Simulation summary

Within HSE, K$_{2}$RbCl$_{3}$ (space group P$\bar{3}$m1) is found to have a calculated smallest direct gap of 6.324 eV. CaSrNI (space group P6$_{3}$mc) was studied in PET-MAD-S 1.6 (machine-learned potential) (remark: without LO-TO splitting), where its highest zone-center phonon equals 450 cm⁻¹. SnAg$_{2}$Mg (space group P4/mmm) was studied in WC, where its density of states within about 0.2 eV of the Fermi level equals 0.305 states/eV per atom. Bi$_{3}$ScSe$_{4}$Te$_{2}$ (space group Cm) was studied in rVV10, where its volume equals 30.9 Å³ per atom. Within r²SCAN, Sn$_{2}$TlPtBa (space group Imm2) is found to have a volume of 27.8 Å³ per atom. NaMgBi (space group R-3m) was studied in GGA-PBEsol, where its formation energy equals -0.36 eV per atom. CaMo2O4 (space group I41/amd) (+3.6% uniaxial strain along [100]) was studied in SOGGA11, where its largest spin moment on one atom equals 1.266 μB, its energy relative to the unstrained cell equals 12.68 meV/atom and its uniaxial stress, positive in tension equals 10.20 GPa. Within QSGW, rhombohedral lanthanum aluminum oxide (space group R$\bar{3}$c) (shear strain of +1.5% between the [1$\bar{1}$00] and [11$\bar{2}$0] directions) is found to have a calculated smallest direct gap of 6.183 eV. Experimentally, unstrained LaAlO3 (R-3c) has a band gap of 5.6 eV (single crystal, optical measurement). Sn$_{3}$NiHf$_{2}$ (space group R$\bar{3}$m) (lattice parameters set to Hf$_{2}$NiAl$_{3}$ values) was studied in GGA-PBEsol (remark: without LO-TO splitting), where its highest zone-center phonon equals 401 cm⁻¹. Within GGA-PBEsol, Zn$_{3}$BeO$_{4}$ (space group I$\bar{4}$2m) is found to have a formation energy of -1.77 eV per atom. MgSr$_{2}$BN$_{3}$ (space group P4/mmm) was studied in GGA-PBEsol, where its lowest optical phonon at the zone centre (negative if imaginary) equals -187.3 cm⁻¹. Within GGA-PBEsol, Ca$_{6}$Te$_{2}$Se$_{3}$ (space group C2/m) is found to have a volume of 29.3 Å³ per atom. Al$_{6}$PdCa (space group P4/mmm) ((001) in-plane biaxial strain of -2.4%) was studied in r²SCAN (remark: doubtful), where its energy relative to the unstrained cell equals 6.541 meV/atom. Within r²SCAN, HfGe2 (space group Cmcm) (+1% uniaxial strain along [001]) is found to have a lattice constant a of 3.774 Å, a lattice constant b of 14.99 Å, a lattice constant c of 3.791 Å, a density of 10.03 g/cm³, a mean distance to the nearest neighbour of 2.679 Å and a shortest distance from Ge to its first shell of neighbours of 2.596 Å. In experiments on HfGe2 (Cmcm), a = 3.815, b = 15.004, c = 3.78 Å (diffraction, on the paper's own axes). Within r²SCAN, NbV$_{4}$ (space group R$\bar{3}$m) (at 12 GPa) is found to have a volume of 13.4 Å³ per atom. Within HSE, Al3PSb2 (space group I-4m2) (-4.5% biaxial strain in the (001) plane, other dimensions held) is found to have a calculated smallest direct gap of 1.373 eV. Ir2Si (space group Fm-3m) was studied in AM05, where its bulk modulus equals 281 GPa. Within HSE12s+SOC, Ni4SiAs3 (space group P-6m2) is found to have a density of states within about 0.2 eV of the Fermi level of 0.265 states/eV per atom. Within r2SCAN+D3(BJ)-ATM, ordered In$_{0.5}$GaAl$_{0.5}$O$_{3}$ (space group R$\bar{3}$) (remark: without LO-TO splitting) is found to have a highest zone-center phonon of 706 cm⁻¹. Within r²SCAN, GaAgMgSe$_{3}$ (space group Cm) is found to have a lowest optical phonon at the zone centre (negative if imaginary) of 35.34 cm⁻¹. Within r²SCAN, Pt$_{2}$PdSrO$_{6}$ (space group Cmmm) is found to have a longest distance from Pd to its first shell of neighbours of 2.026 Å. Within HSE, Y$_{6}$Sb$_{3}$Te$_{2}$Se (space group C2/m) is found to have a formation energy of -1.58 eV per atom. Within HSE06+D3, ordered HgBr$_{1.5}$I$_{0.5}$ (space group Cm) (at 0.5 GPa) is found to have a calculated smallest direct gap of 2.908 eV. Within GGA-PBEsol, Hg$_{3}$Se$_{2}$Te (space group P3m1) is found to have an elastic constant C44 of 12.02 GPa, a Poisson's ratio (Hill average) of 0.368, a longitudinal speed of sound in a polycrystal of 2.878 km/s, a transverse speed of sound in a polycrystal of 1.316 km/s and an elastic Debye temperature of 140.8 K.